Calculated properties

GGA-PBEsol run on Au3Ge (I4/mmm, no. 139) finished: bulk modulus = 142 GPa
PET-OMAD-S+D3(BJ) (machine-learned potential) run on Li5NI2 (Immm, no. 71) finished: bulk modulus = 29 GPa
MACE-MPA-0 (machine-learned potential) run on Ni2CoNb3Si3 (P3m1, no. 156) finished: bulk modulus = 164 GPa
r²SCAN run on PdUAs2 (P4/nmm, no. 129) (remark: doubtful) finished: bulk modulus = 108 GPa
PET-OMat-S (machine-learned potential) run on Mn3Sn (Pm-3m) (remark: not the ground state) finished: bulk modulus = 208 GPa; vs experiment: Mn3Sn (hexagonal kagome, antiferromagnetic, P63/mmc): bulk modulus 64.5 GPa (single crystal, 300 K, resonant ultrasound spectroscopy)
HSE run on Cd2Mg2CsAs3 (P4mm, no. 99) finished: bulk modulus = 28 GPa
GAM run on AgPtK5O2 (P4/mmm, no. 123) finished: bulk modulus = 20 GPa
SevenNet-0 (machine-learned potential) run on InZnCsCl6 (P312, no. 149) finished: bulk modulus = 17 GPa
HSE run on Sc4RuIr (I422), at 4 GPa finished: bulk modulus = 122 GPa
PET-OMAD-S (machine-learned potential) run on Ag2HgGeSe2Te2 (P1) finished: bulk modulus = 24 GPa
GGA-PBEsol run on Rb2K2ZnBi2 (R-3m), on the lattice of Cs2K2ZnBi2 finished: bulk modulus = 10 GPa
PET-OMat-S (machine-learned potential) run on TlFe6Ge (P4/mmm, no. 123) finished: bulk modulus = 120 GPa
GFN1-xTB (tight binding) run on Al4GaBAs6 (P3m1, no. 156) finished: bulk modulus = 75 GPa
PET-MAD-S 1.6 (machine-learned potential) run on Ag2Pd5Mg (I4/mmm, no. 139) finished: bulk modulus = 122 GPa
r²SCAN run on KO2Cl (Cmcm, no. 63) finished: bulk modulus = 24 GPa
PET-OMat-S (machine-learned potential) run on RhIrFe2Zr4 (P4/mmm, no. 123) finished: bulk modulus = 157 GPa